{"formula": "Ir5Co3Al8", "sg": "Amm2", "case": "+2% biaxial strain in the (100) plane", "xc": "LDA", "lattice parameter along the a axis [Å]": 2.880, "b [Å]": 5.958, "cell parameter along the c axis [Å]": 23.70, "ρ [g/cc]": 11.06, "average nearest-neighbor distance [Å]": 2.517, "shortest Co nearest-neighbour distance [Å]": 2.459}
{"formula": "LiLaPbP2 (lithium lanthanum lead phosphide)", "sg": "Pmmm", "xc": "PBEsol+D3(BJ)", "remark": "doubtful: it includes the strain energy of another functional's geometry", "ΔEf [eV per atom]": -0.8}
{"formula": "Li6CS", "sg": "P-6m2", "xc": "MACE-MPA-0 (machine-learned potential)", "G_Hill [GPa]": 19.21, "E_Hill [GPa]": 50.41, "elastic modulus C11 [GPa]": 70.89, "elastic modulus C12 [GPa]": 52.32, "elastic modulus C13 [GPa]": 10.29, "elastic modulus C33 [GPa]": 115.2}
{"formula": "ZnSiH6", "sg": "Imma", "xc": "PET-OMat-S (machine-learned potential)", "G_Hill [GPa]": 16.47, "E_Hill [GPa]": 40.47, "Voigt-Reuss-Hill Poisson ratio ν_VRH": 0.228, "longitudinal sound speed in the polycrystalline material [km s⁻¹]": 5.225, "transverse sound velocity vt of the polycrystalline aggregate [km s⁻¹]": 3.101, "elastic Debye temperature θD [K]": 445.9}
{"formula": "Hg2ZnS2Se", "sg": "P3m1", "case": "-2% uniaxial strain along [1-100]", "xc": "PET-OMat-S (machine-learned potential)", "remark": "without LO-TO splitting", "highest-frequency Γ mode without LO–TO splitting [cm⁻¹]": 273}
{"formula": "LiOH", "sg": "P4/nmm", "case": "+1.5% uniaxial strain along [100]", "xc": "HSE06@PBE", "theoretical direct gap Eg,dir [eV]": 6.105}
{"formula": "TaNb2P3 (tantalum niobium phosphide)", "sg": "Cm", "case": "Cm order with 42% unlike pairs", "xc": "PET-OMat-S (machine-learned potential)", "ΔE relative to the Cm ordered structure (25% unlike pairs) [meV/atom]": 0.842}
{"formula": "PTeSbSe2", "case": "sheet", "xc": "r2SCAN", "remark": "doubtful", "electron affinity (EA) [eV]": 4.7}
{"formula": "O3-NaCoO2", "sg": "R-3m", "xc": "PBEsol", "theoretical direct gap Eg,dir [eV]": 0.917}
{"formula": "CsRbOs4O12 (cesium rubidium osmium oxide)", "sg": "I-4m2", "case": "-3% biaxial strain in the (001) plane", "xc": "PBEsol", "density of electronic states g(E) within roughly 0.4 eV on either side of the Fermi level [states/eV per atom]": 0.496, "average in-plane stress (tensile positive) [GPa]": -7.448}
{"formula": "B1 NbC", "xc": "PET-OMAD-S (machine-learned potential)", "bulk elastic modulus [GPa]": 265, "experimental value": "bulk modulus 311 GPa (NaCl type)"}
{"formula": "L10 FePt", "sg": "P4/mmm", "case": "+1% biaxial strain in the (001) plane", "xc": "r2SCAN", "cell volume per atom [Å³ per atom]": 14, "experimental value": "unstrained FePt (P4/mmm): volume 13.80 Å³/atom (diffraction)"}
{"formula": "intermetallic FeCoMnNi", "sg": "Pmmm", "case": "on the lattice of FeCoPtNi", "xc": "PBEsol", "average nearest-neighbor distance [Å]": 2.544, "average of the 12 shortest interatomic distances from the Mn site [Å]": 2.564}
{"formula": "epsilon-InSe", "sg": "P-6m2", "case": "-1% biaxial strain in the (0001) plane", "xc": "PBE+D3(BJ)", "theoretical direct gap Eg,dir [eV]": 0.502, "experimental value": "unstrained InSe (P-6m2): band gap 1.31 eV (4 K, near-band-edge photoluminescence peak)"}
{"formula": "AgCuNiSn", "sg": "F-43m", "xc": "PBE", "lattice parameter along the a axis [Å]": 6.298, "ρ [g/cc]": 9.274, "average nearest-neighbor distance [Å]": 2.727}
{"formula": "Cs2GeF6", "sg": "Fm-3m", "xc": "PBE", "wavenumber of the lowest-lying optical phonon at the Brillouin zone centre (negative if imaginary) [cm⁻¹]": 55.47, "relative permittivity εr (electronic contribution, averaged over directions)": 2.018, "polarization-averaged long-wavelength refractive index": 1.421, "refractive index difference ne − no": 0.000}
{"formula": "InGa2Al3N6 (indium gallium aluminum nitride)", "sg": "P3m1", "case": "-2.4% biaxial strain in the (10-10) plane", "xc": "PBE", "total (electronic + ionic) dielectric constant": 10}
{"formula": "graphite (C)", "sg": "P6_3/mmc", "case": "+1% biaxial strain in the (0001) plane", "xc": "LDA", "remark": "doubtful", "wavenumber of the lowest-lying optical phonon at the Brillouin zone centre (negative if imaginary) [cm⁻¹]": 37.26}
{"formula": "TiNb2TaC4", "sg": "P2/m", "case": "+3.6% uniaxial strain along [010]", "xc": "r2SCAN", "remark": "without LO-TO splitting", "highest-frequency Γ mode without LO–TO splitting [cm⁻¹]": 715}
{"formula": "cubic LaAlO3", "sg": "Pm-3m", "case": "-1% uniaxial strain along [110]", "xc": "GW (G0W0@PBE)", "theoretical energy band gap [eV]": 4.7, "experimental value": "unstrained LaAlO3 (amorphous): band gap 5.6 eV"}
{"formula": "stage-1 LiC6", "case": "+3% biaxial strain in the (0001) plane", "xc": "PBE", "remark": "without LO-TO splitting", "highest-frequency Γ mode without LO–TO splitting [cm⁻¹]": 1213, "experimental value": "unstrained LiC6 (P6/mmm): highest zone-centre phonon 1595 cm⁻¹ (Raman)"}
{"formula": "antifluorite Mg2Ge", "sg": "Fm-3m", "xc": "r2SCAN", "Voigt-Reuss-Hill Poisson ratio ν_VRH": 0.157, "longitudinal sound speed in the polycrystalline material [km s⁻¹]": 6.249, "transverse sound velocity vt of the polycrystalline aggregate [km s⁻¹]": 3.987, "elastic Debye temperature θD [K]": 469.1, "experimental value": "Debye temperature 363 K (300 K)"}
{"formula": "SrVSb2 (strontium vanadium antimonide)", "sg": "I4/mmm", "case": "+1% biaxial strain in the (110) plane", "xc": "MACE-MPA-0 (machine-learned potential)", "E_strain [meV/atom]": 1.521, "average in-plane stress (tensile positive) [GPa]": 0.859}
{"formula": "MnAlO3 (manganese aluminum oxide)", "sg": "P-1", "case": "-2.4% biaxial strain in the (001) plane", "xc": "PBE", "maximum first-shell bond length around manganese [Å]": 2.148, "strain component in the direction normal to (001) [%]": 1.728}
{"formula": "WMoO4 (tungsten molybdenum oxide)", "sg": "P-3m1", "xc": "LDA", "remark": "doubtful: it includes the strain energy of another functional's geometry", "ΔEf [eV per atom]": -2.3}
{"formula": "Sn2GeSi", "sg": "P3m1", "xc": "PET-OMAD-S (machine-learned potential)", "ΔEf [eV per atom]": 0.1}
{"formula": "Zr3PtSi4", "sg": "Pm", "xc": "r2SCAN", "remark": "doubtful: it includes the strain energy of another functional's geometry", "ΔEf [eV per atom]": -0.7}
{"formula": "HfSn3O8 (hafnium tin oxide)", "sg": "Pmm2", "case": "on the lattice of HfZr3O8", "xc": "vdW-DF-cx", "electron band mass [m0]": 0.21}
{"formula": "rock-salt ZrN", "sg": "Fm-3m", "xc": "PW91", "cell volume per atom [Å³ per atom]": 12, "experimental value": "volume 11.99 Å³/atom (diffraction)"}
{"formula": "GaAlO3", "sg": "Cc", "xc": "PBE", "ΔEf [eV per atom]": -2.3}
{"formula": "LiVNBr", "sg": "P-6m2", "case": "at 6 GPa", "xc": "PBE+D3(BJ)", "density of electronic states g(E) within roughly 0.2 eV on either side of the Fermi level [states/eV per atom]": 0.447, "spin polarization near the Fermi level [%]": -10.36, "largest on-site spin moment [μ_B]": 0.771}
{"formula": "intermetallic SrAl4", "sg": "I4/mmm", "case": "+1.6% biaxial strain in the (100) plane, other dimensions held", "xc": "LDA", "density of electronic states g(E) within roughly 0.2 eV on either side of the Fermi level [states/eV per atom]": 0.269, "E_strain [meV/atom]": 4.436, "average in-plane stress (tensile positive) [GPa]": 2.167}